Calculations on Y2PF3 [Cmmm] (at 6 GPa) with rVV10 yield a hole effective mass mh* harmonically averaged over directions of 1.920 m_0. Calculations on Ge2S3Se [P3m1] with PET-OMAD-S+D3(BJ) (machine-learned potential) yield a lowest zone-center optical phonon frequency (negative if imaginary) of 25.48 cm^-1. With LDA, we obtain for Cd2PI [P3m1] (under uniaxial strain of +3% in the [11-20] direction) an average volume per atom of 30 Å³ per atom. With LDA, we obtain for SrCaO2 [R-3m] (-1.2% uniaxial strain along [0001]) an average volume per atom of 15 Å³ per atom. With PBEsol, we obtain for HfZr [P-6m2] an average volume per atom of 22 Å³ per atom. With r2SCAN, we obtain for In2O3 [C2/m] a ρ_calc of 7.531 g/cm³, an average nearest-neighbor distance ⟨dNN⟩ of 2.135 Å, a lattice parameter a of 13.68 Å, a unit-cell parameter b of 3.301 Å, a cell parameter along the c axis of 8.299 Å and a β (conventional cell) of 101.5 degrees. In experiments on In2O3 (phase not stated), the density is 7.179 g/cm³ (cubic). Calculations on Zn2ScAl3O8 [Cm] with r2SCAN+rVV10 yield an average electron effective mass of 0.39 m_0. With rev-vdW-DF2, we obtain for TaSnPtS6 [P3m1] (at 2 GPa) a theoretical E_gap of 0.0 eV. Calculations on Al3PAs2 [P3m1] (under uniaxial strain of -3% in the [11-20] direction) with GFN1-xTB (tight binding) yield an average volume per atom of 21 Å³ per atom. Calculations on AlPbTe [R-3m] with LDA yield a near-Fermi-level density of states (DOS, window half-width ≈ 0.2 eV) of 0.550 states/eV per atom. With r2SCAN, we obtain for InF3 [Pm-3m] a ΔHf of -2.8 eV per atom. When InF3 (R-3c) is measured, the formation enthalpy is -1189 kJ/mol. With PBEsol, we obtain for InGaN2 [P3m1] a theoretical direct gap Eg,dir of 0.303 eV. As measured, In0.5Ga0.5N (alloy, wurtzite, P63mc) has a band gap of 1.75 eV (film, 295 K, optical absorption).